First-principles data

## tetragonal germanium [I4/mmm]
r²SCAN-L results
atomic volume: 19 A^3/atom
observed: Ge (Fd-3m): volume = 22.64 Å³/atom (298 K, diffraction)

## tetragonal RuCo2Al3 [P4/mmm]
MACE-MPA-0 (machine-learned potential) results
atomic volume: 12 A^3/atom

## hexagonal carbon [P6/mmm]
r²SCAN+rVV10 results
atomic volume: 9 A^3/atom
observed: C (Fd-3m): volume = 5.67 Å³/atom (323 K, diffraction)

## tetragonal CoPt3 [I4/mmm]
r2SCAN results
atomic volume: 14 A^3/atom
observed: CoPt3 (Pm-3m): volume = 14.06 Å³/atom (diffraction)